{"formula": "Na4ZrCO6 (1 0 0) surface", "sg": "C2", "case": "4.7 Å film", "xc": "PBE", "mean distance to the nearest neighbour [Å]": 1.831, "distance between the film's outermost nuclei [Å]": 3.109, "shortest distance between two atoms [Å]": 1.289}
{"formula": "wurtzite mercuric sulfide", "xc": "PET-MAD-S 1.6 (machine-learned potential)", "volume [Å³/atom]": 26.2, "experiment": "HgS (F-43m): volume = 25.05 Å³/atom (diffraction)"}